Calculated properties

Calculations on a MnP-type PtSi(010) slab (slab thickness = 7.3 Å) with LDA yield a vacuum work function of 5.03 eV. As measured, PtSi (Pnma) has a work function of 5.4 eV (300 K).
Calculations on a neutral N vacancy (next to 2 Mo, 3 Ta and 1 W) in MoWTaN3 (Pmn2_1, #31) (24-atom supercell, referenced to the pure elements) with PBEsol yield a defect formation energy of 2.08 eV.
With MACE-MPA-0+D3(BJ) (machine-learned potential), we obtain for B4PN3 (P-43m, #215) a G_H of 103.8 GPa, an E_VRH of 269.1 GPa, a highest Γ-point phonon frequency of the simulation cell of 847.7 1/cm and an alloy formation enthalpy from the F-43m parent compounds BN and BP of 544.3 meV per atom.
Calculations on a Cu(111) slab (slab thickness = 16.4 Å) with PBE yield a calculated E_g of 0.00 eV. When bulk Cu (Fm-3m) is measured, the band gap is 0 eV (a metal, no gap).
Calculations on a neutral Al vacancy in TlAlTi6N2 (Fm-3m, #225) (40-atom supercell, referenced to the pure elements) with PBE yield a defect formation energy of 2.59 eV.
Calculations on Zn2CdMgO4 (Amm2, #38) with PBE yield a formation enthalpy of -1.57 eV per atom.
Calculations on a free-standing 2D crystal of GeSb2SeTe3 (R3m, #160) (1 ML) with LDA yield a formation enthalpy of -0.11 eV per atom.
Calculations on a MoSi2-type CuHf2(110) slab (I4/mmm, #139) (slab thickness = 8.8 Å) with PBE (remark: doubtful: it includes the strain energy of another functional's geometry) yield a specific surface energy of 1.96 J m⁻².